compound & space group & system & method & theoretical smallest direct gap [eV] & experiment \\
\hline
HfSSe & P2/m, monoclinic & +1% strain along the [001] axis, no transverse cell relaxation & HSE06@PBE & 1.490 & - \\
ordered Sn$_{0.125}$Si$_{0.875}$ & P$\bar{4}$3m, cubic & (001) biaxial strain, ε = -0.5% & PBE0 & 1.507 & - \\
silicon dioxide & I4$_1$/amd, tetragonal & -1.6% [100] uniaxial strain & LDA (VWN) & 6.478 & unstrained SiO2 (P42/mnm): optical gap 8.75 eV (single crystal, 290 K, optical absorption threshold) \\
ZnBa$_2$B$_6$O$_{12}$ & R$\bar{3}$, rhombohedral & - & HSE06@PBE & 6.950 & - \\